First-principles data

crystal, symmetry, case, method, remark, result, lab value
Cs4CdAsP, R3m, -, r2SCAN+D3(BJ), -, enthalpy of formation -0.51 eV/atom, -
tetragonal ordered ZnS₀.₅Se₀.₅, #115, -, RPBE, -, V/N 22.5 Å³ per atom, -
monoclinic AsSb₃, #8, under biaxial strain of +0.5% in the (100) plane, DFT-LDA, -, E_strain 0.357 meV per atom; mean in-plane stress (negative in compression) 0.337 GPa, -
3R-MoS2, R3m, -, PET-OMat-S+D3(BJ) (machine-learned potential), -, lowest optical-branch frequency at the BZ center (negative for an imaginary mode) 283.7 cm-1, -
monoclinic Mg₃ZnCd₂S₃Se₃, #8, -, HSE06@PBE, -, theoretical minimum direct energy gap 2.653 eV, -
tetragonal KLaSn₂O₆, #123, under biaxial strain of -1% in the (110) plane, DFT (PBE), -, E_strain 2.670 meV per atom; mean in-plane stress (negative in compression) -2.997 GPa, -
monoclinic Zn₆S₅Te, #8, -2% [100] uniaxial strain, DFT (PBE), -, maximum distance from Zn to its first-shell neighbors 2.592 Å; average transverse strain 0.567 %, -
Cd4S3Se, Pm, -, rVV10, -, theoretical minimum direct energy gap 0.673 eV, -
monoclinic SnTiI₈, #3, -, PET-OMAD-S+D3(BJ) (machine-learned potential), without LO-TO splitting, ω_max(Γ) 260 cm-1, -
rhombohedral ordered AlP₀.₈₇₅Sb₀.₁₂₅, #160, -, DFT (PBE), -, volumetric mass density 2.631 g/cc; average distance from each atom to its closest neighbor 2.397 Å; unit-cell parameter a 3.949 Å; c-axis lattice parameter 77.72 Å; mean distance between the antimony site and the 4 closest atoms 2.593 Å, -
tetragonal ordered Hf₀.₂₅Zr₀.₇₅O₂, #115, -1.6% [001] uniaxial strain, DFT (PBE), -, E_strain 2.582 meV per atom; uniaxial stress (tension positive) -4.426 GPa, -
H-LaBO3, P21/m, -1% uniaxial strain along [001], PBE+D3, -, directionally averaged hole effective mass (harmonic mean) 1.429 m0; E_strain 0.257 meV per atom; uniaxial stress (tension positive) -0.654 GPa, -
Ag2PdSn, Pm, -1% uniaxial strain along [001], MACE-MPA-0 (machine-learned potential), -, E_strain 0.432 meV per atom; uniaxial stress (tension positive) -0.770 GPa, -
tetragonal FePt₃, #123, -, DFT (PBE), -, density of electronic states g(E) within roughly 0.4 eV on either side of the Fermi level 0.949 states/eV per atom; maximum local spin moment 3.246 μ_B, "FePt3 (Pm-3m): ordered moment = 3.3 μB (for Fe, neutron diffraction)"
orthorhombic tridymite (SiO₂), #20, +1% [001] uniaxial strain, MACE-MPA-0 (machine-learned potential), -, V/N 15.9 Å³ per atom, unstrained SiO2 (C2221): volume = 15.08 Å³/atom (diffraction)
MgAgAs-type ScAuSn, -, -, LDA (VWN), -, theoretical minimum direct energy gap 1.256 eV, -